{"formula": "Hf2S", "sg": "P6_3/mmc", "case": "substitutional cobalt on the hafnium site, 1 in every 16 substituted", "xc": "DFT-PBEsol", "density of states within about 0.4 eV of the Fermi level [states/eV per atom]": 0.474, "spin polarisation near the Fermi level [%]": 4.93, "net spin moment of the cell [μB]": 1.466, "largest spin moment on one atom [μB]": 1.098}
{"formula": "GeCu2O4", "sg": "Fddd", "experiment": "GeCu2O4 (I41/amd): ordered moment 0.89 μB (for Cu, 2 K, neutron powder diffraction)", "xc": "DFT-r2SCAN", "remark": "not the ground state", "density of states within about 0.4 eV of the Fermi level [states/eV per atom]": 0.023, "spin polarisation near the Fermi level [%]": -15.76, "largest spin moment on one atom [μB]": 0.695}
{"formula": "La4Pt3Au", "sg": "Pmm2", "case": "neutral vacancy on the lanthanum sublattice (next to 4 Au and 3 Pt), cell size N_atoms = 32", "xc": "DFT-PBEsol", "density of states within about 0.4 eV of the Fermi level [states/eV per atom]": 0.741}
{"formula": "Y2Pd12BiSb", "sg": "I4/mmm", "xc": "AM05", "density of states within about 0.4 eV of the Fermi level [states/eV per atom]": 0.441}
{"formula": "Sr2Mg4SnGe3", "sg": "C222", "case": "substitutional sodium on the strontium site, 1 in every 6 substituted", "xc": "HISS", "density of states within about 0.4 eV of the Fermi level [states/eV per atom]": 0.197}
{"formula": "Ca2Co4Ge3P", "sg": "P4mm", "xc": "DFT-r2SCAN", "density of states within about 0.4 eV of the Fermi level [states/eV per atom]": 0.486, "spin polarisation near the Fermi level [%]": 13.78, "largest spin moment on one atom [μB]": 0.541}
{"formula": "Ti2Pt2NiCuZn2", "sg": "P-4m2", "xc": "OFR2", "density of states within about 0.4 eV of the Fermi level [states/eV per atom]": 0.691}
{"formula": "Fe3SnC", "sg": "Pm-3m", "xc": "DFT (LDA)", "density of states within about 0.4 eV of the Fermi level [states/eV per atom]": 1.173}
{"formula": "La3Co3Sb", "sg": "P6_3/m", "xc": "DFT-HSE06", "remark": "doubtful: the cells may be in different spin or electronic states, so their differences needn't come from the stated change", "density of states within about 0.4 eV of the Fermi level [states/eV per atom]": 0.423, "spin polarisation near the Fermi level [%]": -28.88, "largest spin moment on one atom [μB]": 2.005}
{"formula": "Hf3Te2", "sg": "I4/mmm", "case": "substitutional rhodium on the hafnium site (10-fold site), 1 in every 15 substituted", "xc": "rVV10", "density of states within about 0.4 eV of the Fermi level [states/eV per atom]": 0.621}
{"formula": "InAl5P3As3", "sg": "P3m1", "xc": "BEEF-vdW", "density of states within about 0.4 eV of the Fermi level [states/eV per atom]": 0.247}
{"formula": "VMoPd4", "sg": "P4/mmm", "xc": "DFT-r2SCAN", "density of states within about 0.4 eV of the Fermi level [states/eV per atom]": 0.853}
{"formula": "HfZrCN", "sg": "P4mm", "case": "neutral vacancy on the nitrogen sublattice (next to 2 Hf and 4 Zr), cell size N_atoms = 48", "xc": "DFT-r2SCAN", "density of states within about 0.4 eV of the Fermi level [states/eV per atom]": 0.216}
{"formula": "Rh3Si", "sg": "I4/mcm", "case": "substitutional indium on the silicon site, 1 in every 8 substituted", "xc": "DFT-r2SCAN", "density of states within about 0.4 eV of the Fermi level [states/eV per atom]": 0.829}
{"formula": "B2 PdCu", "xc": "r2SCAN+SOC", "density of states within about 0.4 eV of the Fermi level [states/eV per atom]": 0.964}
{"formula": "La3IrIn3Sn2", "sg": "P31m", "case": "neutral vacancy on the lanthanum sublattice, cell size N_atoms = 27", "xc": "DFT-PBEsol", "density of states within about 0.4 eV of the Fermi level [states/eV per atom]": 0.454}
{"formula": "Ni", "sg": "Fm-3m", "experiment": "ordered moment 0.6 μB (for Ni, reduced to saturation at 0 K)", "xc": "optB88-vdW", "density of states within about 0.4 eV of the Fermi level [states/eV per atom]": 1.519, "spin polarisation near the Fermi level [%]": -64.14, "largest spin moment on one atom [μB]": 0.626}
{"formula": "Hf3FeCo8", "sg": "R3m", "xc": "DFT-PBEsol", "density of states within about 0.4 eV of the Fermi level [states/eV per atom]": 1.291, "spin polarisation near the Fermi level [%]": -42.87, "largest spin moment on one atom [μB]": 2.703}
{"formula": "Ba2CaRuO6", "sg": "I4/m", "xc": "AM05", "remark": "not the ground state", "density of states within about 0.4 eV of the Fermi level [states/eV per atom]": 0.445, "spin polarisation near the Fermi level [%]": 48.55, "largest spin moment on one atom [μB]": 1.102}
{"formula": "Ga3Al3N5Sb", "sg": "P3m1", "case": "substitutional oxygen on the nitrogen site (site 1 of 5), 20% O doping", "xc": "DFT-HSE06", "density of states within about 0.4 eV of the Fermi level [states/eV per atom]": 0.069}
{"formula": "CuGa5O8", "sg": "F-43m", "case": "neutral vacancy on the oxygen sublattice (next to 1 Cu and 3 Ga), cell size N_atoms = 28", "xc": "DFT-r2SCAN", "density of states within about 0.4 eV of the Fermi level [states/eV per atom]": 0.201, "net spin moment of the cell [μB]": 0.000, "largest spin moment on one atom [μB]": 0.000}
{"formula": "Ta4NbCN4", "sg": "P3m1", "xc": "DFT-HSE06", "density of states within about 0.4 eV of the Fermi level [states/eV per atom]": 0.238}
{"formula": "ScPt7", "sg": "Fm-3m", "case": "Ni substituting for Pt (next to 10 Pt and 2 Sc), 1 in 28", "xc": "DFT-HSE06", "density of states within about 0.4 eV of the Fermi level [states/eV per atom]": 0.734}
{"formula": "SrMg2Zn2Ge2", "sg": "R-3m", "case": "substitutional antimony on the germanium site, 1 in every 8 substituted", "xc": "DFT-HSE06", "density of states within about 0.4 eV of the Fermi level [states/eV per atom]": 0.214}
{"formula": "GeSi8C", "sg": "R3m", "case": "substitutional gallium on the silicon site (site 1 of 8), 1 in every 32 substituted", "xc": "DFT-HSE06", "density of states within about 0.4 eV of the Fermi level [states/eV per atom]": 0.070}
{"formula": "Sc6Sb2P", "sg": "P-62m", "case": "In substituting for Sb, 25% In", "xc": "DFT-r2SCAN", "density of states within about 0.4 eV of the Fermi level [states/eV per atom]": 1.075}
{"formula": "Ta2WAu", "sg": "Ama2", "xc": "DFT-HSE06", "density of states within about 0.4 eV of the Fermi level [states/eV per atom]": 0.855}
{"formula": "Ru2Co2CuAl5", "sg": "P4/mmm", "xc": "DFT (LDA)", "density of states within about 0.4 eV of the Fermi level [states/eV per atom]": 0.484}
{"formula": "Fe2NiAl3", "sg": "P4/mmm", "xc": "AM05", "density of states within about 0.4 eV of the Fermi level [states/eV per atom]": 0.811, "spin polarisation near the Fermi level [%]": -36.81, "largest spin moment on one atom [μB]": 0.481}
{"formula": "TiSn2PtSe8", "sg": "P2/m", "case": "neutral vacancy on the selenium sublattice (next to 1 Sn and 2 Ti), cell size N_atoms = 24", "xc": "rVV10", "density of states within about 0.4 eV of the Fermi level [states/eV per atom]": 0.295}
{"formula": "Y2Co4GaGe3", "sg": "P-4m2", "case": "In substituting for Ga, 1 in 4", "xc": "DFT-PBEsol", "density of states within about 0.4 eV of the Fermi level [states/eV per atom]": 0.775}
{"formula": "Fe3B", "sg": "Pnma", "xc": "HSE12s", "density of states within about 0.4 eV of the Fermi level [states/eV per atom]": 0.294, "spin polarisation near the Fermi level [%]": -30.73, "largest spin moment on one atom [μB]": 3.130}